compound & space group & method & remark & result & experiment \\
\hline
C4H9NO4Se & #7 & B3PW91 & - & calculated band gap 5.54 eV & - \\
SnPt2S4Se2 & #156 & SevenNet-0 (machine-learned potential) & doubtful: it includes the strain energy of another functional's geometry & energy of formation -0.33 eV per atom & - \\
ZrMoWO8 & #8 & PBEsol & - & mean electron mass 0.84 electron masses & - \\
CaLaFe4Pb4 & P4/mmm & HSE06 & - & density of states within about 0.2 eV of the Fermi level 0.355 states/eV per atom; spin polarisation near the Fermi level -34.52 %; largest spin moment on one atom 3.424 μB & - \\
TaMnGa & I4mm & PBEsol & - & net moment 0.22 μB per atom & - \\
Zr3O5 & #15 & MACE-MPA-0 (machine-learned potential) & - & energy of formation -3.16 eV per atom & - \\
PrMnSi & P4/nmm & r2SCAN-L & 4f moments left out & density of states within about 0.2 eV of the Fermi level 0.772 states/eV per atom; spin polarisation near the Fermi level -73.80 %; largest spin moment on one atom 2.025 μB & PrMnSi (Pmmn): ordered moment 2.86 μB (for Mn, 2 K, neutron powder diffraction) \\
CrFCl2 & #71 & TM & doubtful: it includes the strain energy of another functional's geometry & energy of formation -1.78 eV per atom & - \\